First-principles data

At the PBEsol level, BiAlGaAs (I2<sub>1</sub>2<sub>1</sub>2<sub>1</sub>) shows a mixing energy relative to GaAlBi<sub>2</sub> and GaAlAs<sub>2</sub> in the P-4m2 structure of 25.65 meV per atom.
At the PBE level, tin-site bismuth (BiSn) in ordered Si<sub>0.5</sub>Ge<sub>0.25</sub>Sn<sub>0.25</sub> (P-4m2) (doped at 1 in 8, biaxially strained by +0.75% in the (001) plane) shows a unit-cell parameter a of 4.156 Å, a unit cell dimension c of 5.860 Å, a mean distance between the dopant and its 4 nearest neighbours of 2.712 Å and a relative change in mean atomic volume of 0.655 %.
According to LDA, cadmium-site bismuth (BiCd) in CdY<sub>2</sub>S<sub>4</sub> (I4<sub>1</sub>/amd) (1 of 4 replaced) has a ΔE<sub>sub</sub> of 1.80 eV.
According to PBEsol+D3(BJ), ordered Mg<sub>0.8</sub>Zn<sub>0.2</sub>O (Immm) has a calculated direct gap E<sub>g</sub>,dir of 3.651 eV.
According to revPBE, a (111) film of AlCu3 (about 8 Å thick, with In for the outermost Al) (remark: doubtful) has a N(E) within ~0.2 eV of E<sub>F</sub> of 0.393 states/eV per atom.
At the r2SCAN+D3(BJ) level, the neutral platinum self-interstitial (Pt<sub>i</sub>) in PtSn<sub>3</sub>Se<sub>8</sub> (P2/m) (24 atoms/cell) shows a calculated max. energy gap near E<sub>F</sub> of 0.216 eV and a calculated ε(lowest unoccupied) − ε(highest occupied) of 0.216 eV.
At the r2SCAN level, α-PbO2-type silicon(IV) oxide shows an enthalpy of formation of -2.86 eV per atom. As measured, SiO2 (alpha, P3121) has a formation enthalpy of -910.94 kJ/mol (298 K).
At the r2SCAN+D3(BJ)-ATM level, C (carbon) (Fd-3m) shows a mean atomic volume of 5.6 Å³ per atom. Experimentally, it has a volume of 5.67 Å³/atom (diffraction).
At the PBE level, AlInPAs(11-20) surface (P3m1) (film thickness 4.1 Å) shows a calculated E<sub>g</sub> of 1.91 eV.
At the PBEsol level, a neutral Al vacancy (site 3 of 4) in GaAl2Sb3 (P3m1) (36-atom cell) shows a calculated ε(lowest unoccupied) − ε(highest occupied) of 0.000 eV.
At the PBEsol level, a neutral cobalt vacancy defect (VCo) in cobalt(II) chromite spinel (28 atoms/cell) shows a net spin magnetic moment per cell of 31 μ_B and a highest spin moment of any atom of 2.694 μ_B.
According to r2SCAN+rVV10, tetragonal barium lead oxide (I4/mcm) has a mean atomic volume of 15.7 Å³ per atom. Experimentally, BaPbO3 (C2/m) has a volume of 15.47 Å³/atom (diffraction).
According to LDA, As substituting for Si in MnP-type NiSi (Pnma) (1 in 16) (remark: doubtful: it includes the strain energy of another functional's geometry) has a ΔE<sub>sub</sub> of 0.80 eV.
According to PBEsol, Nb<sub>2</sub>Ti<sub>2</sub>ZrHfN<sub>6</sub> (C2) has a mean atomic volume of 10.5 Å³ per atom.
According to HSE06@PBE, Be<sub>2</sub>MgAs<sub>2</sub>(11-20) surface (P-3m1) (film thickness 11.3 Å) has an electron affinity (EA) of 3.49 eV.
At the r2SCAN level, a neutral S interstitial in galena (PbS) (Fm-3m) (32-atom cell, S-rich) (remark: doubtful: it includes the strain energy of another functional's geometry) shows a defect formation enthalpy ΔH<sub>f</sub> of 2.36 eV.
According to LAK, B3 aluminium arsenide(110) surface (film thickness 4.1 Å) (remark: doubtful: it includes the strain energy of another functional's geometry) has a γ<sub>surf</sub> of 0.70 J/m2.
According to r2SCAN, ordered NiGe<sub>0.5</sub>Si<sub>0.5</sub>(001) surface (P2<sub>1</sub>/m) (film thickness 5.7 Å) has an E<sub>vac</sub> − E<sub>F</sub> of 4.49 eV.
At the LDA level, chalcopyrite CGSe(110) surface (film thickness 4.0 Å) shows an ionisation energy of 5.74 eV.
At the PBE level, Zn<sub>2</sub>CdMgS<sub>4</sub>(11-20) surface (P3m1) (film thickness 6.0 Å) shows an ionisation energy of 6.12 eV.
At the PET-OMAD-S (machine-learned potential) level, a neutral titanium vacancy defect (VTi) in SnZnTi<sub>2</sub> (Pmmm) (32-site supercell, all Δμ = 0 relative to the elemental phases) shows a defect formation enthalpy ΔH<sub>f</sub> of 1.49 eV.
According to PBE, ordered GaP<sub>0.5</sub>Sb<sub>0.5</sub>(11-20) surface (R3m) (film thickness 6.2 Å) has a mean nearest-neighbour distance of 2.451 Å, a vertical distance between the film's topmost and bottommost nuclei of 4.947 Å and a min. internuclear distance of 2.348 Å.
According to PBE+rVV10L, AuAg (R-3m) has a N(E) within ~0.2 eV of E<sub>F</sub> of 0.292 states/eV per atom and a mean magnitude of the group velocity on the Fermi surface of 13.12 10⁵ m/s.
At the PBE level, ordered Hf<sub>0.5</sub>Zr<sub>0.5</sub>Si(100) surface (Pmn2<sub>1</sub>) (film thickness 3.8 Å) shows a calculated E<sub>g</sub> of 0.00 eV.
According to r2SCAN+D3(BJ), a sheet of In4Se3S (C2/m) (1 layer) has a mean nearest-neighbour distance of 2.600 Å, a height difference Δz between the highest and lowest atoms of 5.378 Å, a unit-cell parameter a of 3.978 Å and a b-axis length of 6.884 Å.
At the rev-vdW-DF2 level, neutral antisite antimony on the nickel sublattice (SbNi) in Ni<sub>2</sub>SbPS<sub>6</sub> (P31m) (30-site supercell, all Δμ = 0 relative to the elemental phases) shows a defect formation enthalpy ΔH<sub>f</sub> of 0.92 eV.
According to PBE, VTa<sub>2</sub>C<sub>3</sub>(001) surface (Immm) (film thickness 9.1 Å) has a calculated E<sub>g</sub> of 0.00 eV.
At the SevenNet-l3i5 (machine-learned potential) level, a neutral oxygen vacancy defect (VO) (next to 2 Zr) in SnZrBa<sub>2</sub>O<sub>6</sub> (P4/mmm) (30-site supercell, all Δμ = 0 relative to the elemental phases) shows a defect formation enthalpy ΔH<sub>f</sub> of 5.77 eV.
At the MACE-MPA-0 (machine-learned potential) level, Au5Ag (C2/m) shows a mean atomic volume of 18.0 Å³ per atom.
According to PBEsol, Ge substituting for In (next to 1 As and 3 P) in In2PAs (P3m1) (12.5% Ge) has a unit-cell parameter a of 4.223 Å, a unit cell dimension c of 6.832 Å, a mean distance between the dopant and its 4 nearest neighbours of 2.488 Å and a relative change in mean atomic volume of -1.392 %.
According to PBEsol, Pb<sub>3</sub>C<sub>2</sub>Ge(11-20) surface (P3m1) (film thickness 4.0 Å) has an electron affinity (EA) of 4.15 eV.
According to PBEsol, BiCuS<sub>2</sub>(010) surface (Pnma) (film thickness 7.8 Å) has an electron affinity (EA) of 4.42 eV.